In experiments on CuScO2 (P63/mmc), the volume is 12.78 Å³/atom (11 K, diffraction). With rigid-ion Morse (force field), we obtain for 2H-CuScO2 in P63/mmc a volume of 12.7 Å³/atom.

As measured, unstrained Fe2CaAs2 (I4/mmm) has an ordered moment of 0.8 μB (for Fe). Calculations on Fe2CaAs2 in #139 (on the lattice of BaFe2As2) with PBE yield a density of states within about 0.2 eV of the Fermi level of 0.836 states/eV per atom, a spin polarisation near the Fermi level of -22.03 % and a largest spin moment on one atom of 2.444 μB.

Calculations on Ta2YLuO8 in #5 with PBE yield a volume of 12.4 Å³/atom.

Calculations on NbYSe2Te2 in #187 (at 6 GPa) with rev-vdW-DF2 yield a volume of 24.2 Å³/atom.